Calculated properties

r²SCAN+U fit to orders, mean field run on CsNiI3 (space group Pm-3m), transition: Néel finished: MFA antiferromagnetic transition temperature T_N by energy-mapping analysis = 524 K
DFT-r2SCAN run on NaCd2Bi2 (space group P-3m1) finished: V/N = 31.0 Å^3/atom
DFT-r2SCAN run on MnSn2 (space group I4/mcm) finished: V/N = 21.1 Å^3/atom [lab value: volume = 19.94 Å³/atom (157 K, diffraction)]
DFT-r2SCAN run on TaWC2 (space group R-3m) finished: ρ = 15.05 g/cm3, signed distance to the hull of all other phases (positive above) = 230 meV atom⁻¹, cohesive energy per atom = 7.99 eV atom⁻¹, DOS(E_F) = 0.37 per eV per atom
DFT-r2SCAN run on Hf3Ni2Ir3B2 (space group Pbam) finished: V/N = 13.7 Å^3/atom
r²SCAN+D4 run on CdTe finished: total magnetic moment per atom = 0.00 Bohr magnetons per atom
DFT-HSE06 run on Li2LuYTe4 (space group P-3m1) finished: theoretical smallest valence-to-conduction band separation at the same k-point = 2.50 eV
DFT-r2SCAN run on YRuB2 (space group Pnma) finished: V/N = 12.4 Å^3/atom
DFT-PBE run on Cs3CdBr5 (space group I4/mcm) finished: E_f = -1.53 eV atom⁻¹
DFT-PBE run on YbIr (space group Pm-3m) finished: bulk modulus = 117 GPa
HSE06+D3 run on CsLa2I4Br (space group I4/mcm) finished: theoretical VBM–CBM gap = 0.71 eV
DFT-r2SCAN run on Y2Te3 (space group Cmcm) finished: ρ = 5.75 g/cm3, signed distance to the hull of all other phases (positive above) = 71 meV atom⁻¹, cohesive energy per atom = 4.64 eV atom⁻¹
DFT-r2SCAN run on NbH (space group Cccm) finished: bulk modulus = 189 GPa
DFT-r2SCAN run on RbSc(SO4)2 (space group P-3c1) finished: V/N = 15.2 Å^3/atom
DFT-r2SCAN run on NaMnF3 (space group P1) (remark: the magnetic order is undecided) finished: energetic preference for ferromagnetism over the lowest-lying alternative ordering = -12 meV per magnetic atom
r²SCAN+U run on MgNi3Ge2O8 (space group R-3m) finished: ρ = 5.63 g/cm3, signed distance to the hull of all other phases (positive above) = -3 meV atom⁻¹
r²SCAN+rVV10 with independent particles and HSE06's gap, at long wavelengths run on TiNBr (space group Pca2_1), gap: HSE06, wavelength: 589, thickness: 500 finished: static refractive index in the independent-particle approximation = 2.23, independent-particle birefringence Δn in the long-wavelength limit = 0.129
DFT-r2SCAN run on normal spinel MgIn2S4 finished: ρ = 4.03 g/cm3, signed distance to the hull of all other phases (positive above) = -19 meV atom⁻¹, cohesive energy per atom = 3.66 eV atom⁻¹ [lab value: density = 4.132 g/cm³ (spinel, X-ray density)]
DFT-PBE run on ZrRuGa (space group P-62m) finished: theoretical VBM–CBM gap = 0.00 eV
DFT-PBE run on Cs2CeI6 (space group P4/mnc), no spin finished: ρ = 4.20 g/cm3, cohesive energy per atom = 2.92 eV atom⁻¹
DFT-r2SCAN run on SrCaCd (space group P4_2/mcm) finished: ρ = 3.53 g/cm3, cohesive energy per atom = 1.87 eV atom⁻¹, DOS(E_F) = 0.94 per eV per atom
DFT-r2SCAN run on Li6AsSeI (space group P6_3mc) finished: total magnetic moment per atom = 0.00 Bohr magnetons per atom
DFT-r2SCAN run on Ba2CaLu2O6 (space group I4/mmm) finished: V/N = 16.6 Å^3/atom
DFT-r2SCAN run on SrCd2 (space group P6/mmm) finished: V/N = 29.6 Å^3/atom [lab value: SrCd2 (Imma): volume = 28.46 Å³/atom (diffraction)]